{"formula": "Cs2Te2S", "sg": "P2_1", "xc": "r²SCAN+rVV10", "volume [Å³/atom]": 40}
{"formula": "WRe", "sg": "P4/nmm", "xc": "r2SCAN", "volume [Å³/atom]": 15}
{"formula": "beryllium phosphide (Be3P2)", "sg": "Ibam", "xc": "r2SCAN", "volume [Å³/atom]": 14}
{"formula": "delafossite CuFeO2", "sg": "R-3m", "xc": "r²SCAN+U", "volume [Å³/atom]": 11, "experimental value": "volume = 11.41 Å³/atom (diffraction)"}
{"formula": "CaY4Ga3", "sg": "I4/mcm", "xc": "r2SCAN", "volume [Å³/atom]": 26}
{"formula": "RuAlB", "sg": "Cmcm", "xc": "r2SCAN", "volume [Å³/atom]": 11}
{"formula": "Zr3Ta2Si3O", "sg": "P6_3/mcm", "xc": "r2SCAN", "volume [Å³/atom]": 16}
{"formula": "Zn2AsP", "sg": "P2_12_12_1", "xc": "r²SCAN+rVV10", "volume [Å³/atom]": 18}